Computed values

Q: What does r2SCAN+D3(BJ)-ATM give for tellurium-I?
A: The atomic volume is 35 Å³ per atom.
Experimentally, it has a volume of 33.94 Å³/atom (diffraction).